Q: What does r2SCAN+D3(BJ) give for Ti2Te5S (Pm)?
A: The atomic volume is 25.8 Å³ per atom.

Task: estimate the PBEsol result for SrCaSn₂N₄ (P4mm).
Answer: lowest q = 0 optical phonon frequency ν_opt (minus sign if imaginary) 15.38 cm^-1

Q: What does WC give for Mg₂Zn₂Se₃Te (Cm) (remark: doubtful: it includes the strain energy of another functional's geometry)?
A: The formation energy per atom is -0.81 eV/atom.

Q: What does r2SCAN give for LuPd2Ga2 (I4/mmm) (on the lattice of LuPd2Si2)?
A: The phonon-limited in-plane resistivity ρab at 300 K is 25.23 uOhm cm, the c-axis electron-phonon resistivity at 300 K is 18.81 uOhm cm, the dimensionless electron–phonon coupling λel-ph is 0.572 and the electron mean free path (EMFP) at 300 K is 5.673 nm.

Task: estimate the LDA result for Rh (R-3m).
Answer: atomic volume 13.3 Å³ per atom
As measured, Rh (Fm-3m) has a volume of 13.75 Å³/atom (diffraction).

Task: estimate the PBEsol result for zinc silicon nitride (R3̄m).
Answer: Debye temperature from elastic wave velocities 751.8 K

Task: estimate the PET-MAD-S 1.6 (machine-learned potential) result for BaLaPd₂ (P4/mmm).
Answer: formation energy per atom -0.74 eV/atom

Task: estimate the r2SCAN result for WAl (Pmma).
Answer: atomic volume 15.3 Å³ per atom

Task: estimate the PET-OMAD-S (machine-learned potential) result for Ga₄P₃As (R3m).
Answer: atomic volume 20.7 Å³ per atom

Task: estimate the Stillinger-Weber (force field) result for Zn3S2Te (I-4m2) (+3.6% biaxial strain in the (001) plane, other dimensions held).
Answer: strain energy 36.63 meV atom⁻¹ and average in-plane stress (σxx + σyy)/2 (tensile > 0) 6.438 GPa

Q: What does PBEsol give for Mg2SiO4 (Cmc21) (at 5 GPa)?
A: The static dielectric constant κ is 14.0.
When Mg2SiO4 (forsterite, Pnma) at ambient pressure is measured, the static permittivity is 6.2 (298 K).

Q: What does HSE03 give for L10 NiFe (+0.5% biaxial strain parallel to (110))?
A: The lowest q = 0 optical phonon frequency ν_opt (minus sign if imaginary) is 199.2 cm^-1.

Task: estimate the LDA result for Y₂CoRh₂Ge (C2/m) (remark: doubtful: it includes the strain energy of another functional's geometry).
Answer: ΔH_mix relative to Y₂Rh₃Ge (R3̄m) and Y₂Co₃Ge (R3̄m) -0.351 meV atom⁻¹

Task: estimate the HSE06 result for Ba₃In₂O₆ (I4/mmm) ([110]–[001] shear strain: +1.5%).
Answer: lowest q = 0 optical phonon frequency ν_opt (minus sign if imaginary) 57.59 cm^-1

Q: What does HSE06 give for KAg₂PO₄ (I4̄2m)?
A: The theoretical band-gap energy is 2.51 eV.

Task: estimate the rMS-RPBEl result for PdCuMg2 (P4/mmm) (remark: doubtful).
Answer: density of states within about 0.2 eV of the Fermi energy 0.305 states/eV per atom and mean magnitude of the group velocity on the Fermi surface 9.392 10⁵ m/s

Task: estimate the r2SCAN result for FrBiCl₆ (R3̄).
Answer: static dielectric constant κ 6.1

Q: What does r2SCAN+SOC give for Rb₂LiIrI₆ (P3̄m1)?
A: The atomic volume is 39.4 Å³ per atom.

Task: estimate the OFR2 result for BaRuAs (P4/nmm) (-1% biaxial strain in the (001) plane).
Answer: density of states within about 0.2 eV of the Fermi energy 0.688 states/eV per atom, strain energy 2.212 meV atom⁻¹ and average in-plane stress (σxx + σyy)/2 (tensile > 0) -1.171 GPa

Q: What does HSE06 give for MgCu2Zn (P4/mmm)?
A: The density of states within about 0.2 eV of the Fermi energy is 0.217 states/eV per atom.

Q: What does MACE-MPA-0+D3(BJ) (machine-learned potential) give for CaN₂Cl₂ (C2/m)?
A: The atomic volume is 27.1 Å³ per atom.

Q: What does PBEsol give for LaIrNi (P6̄m2)?
A: The lowest q = 0 optical phonon frequency ν_opt (minus sign if imaginary) is 84.96 cm^-1.

Task: estimate the HSE06 result for Lu₂BiSbO₈ (C2).
Answer: atomic volume 12.4 Å³ per atom

Q: What does r2SCAN give for SnGeC4 (P3m1)?
A: The theoretical band-gap energy is 0.00 eV.

Task: estimate the SevenNet-l3i5 (machine-learned potential) result for La2InGa3Al4 (Amm2) (-0.8% uniaxial strain along [001]).
Answer: lowest q = 0 optical phonon frequency ν_opt (minus sign if imaginary) 35.70 cm^-1

Task: estimate the r2SCAN result for Sr4ZnAu (P4/mmm).
Answer: formation energy per atom -0.26 eV/atom

Q: What does rVV10 give for Mn₂Ga₂S₅ (P3̄m1) (remark: not the ground state)?
A: The formation energy per atom is -0.69 eV/atom.

Task: estimate the PBEsol+D3(BJ) result for HgZnSe₂ (P3m1) (remark: doubtful: it includes the strain energy of another functional's geometry).
Answer: formation energy per atom -0.31 eV/atom

Q: What does r2SCAN+D4+SOC give for Cd2Si2PSbAs2 (C2) (+2% uniaxial strain along [010])?
A: The atomic volume is 24.5 Å³ per atom.

Q: What does r2SCAN+D3(BJ) give for CaZn₄O₅ (C2/m) (remark: doubtful: it includes the strain energy of another functional's geometry)?
A: The formation energy per atom is -1.88 eV/atom.

Q: What does PBEsol+D3 give for Mg₂STe (I4̄2d)?
A: The atomic volume is 27.2 Å³ per atom.

Task: estimate the PBEsol result for ScAu₅ (F4̄3m) (in the YAu₅ lattice) (remark: without LO-TO splitting).
Answer: highest optical phonon frequency at Γ 237 cm^-1